DFT results

ordered Cd₀.₅Zn₀.₅Se (P3m1), sulfur incorporated on the selenium sublattice (S(Se)) (next to 1 Cd and 3 Zn), 1 in 18 by HSE06@PBE => calculated widest gap near the Fermi level 1.870 eV, calculated gap between filled and empty levels 1.870 eV [measured: undoped Cd0.5Zn0.5Se (alloy, F-43m): band gap = 2.1 eV (experimental value quoted from Adachi's 2009 compilation)]
W2Re2S4Te3Se (Pm) by PBE => density of states within about 0.4 eV of the Fermi level 0.439 states/eV per atom, largest spin moment on one atom 0.001 μB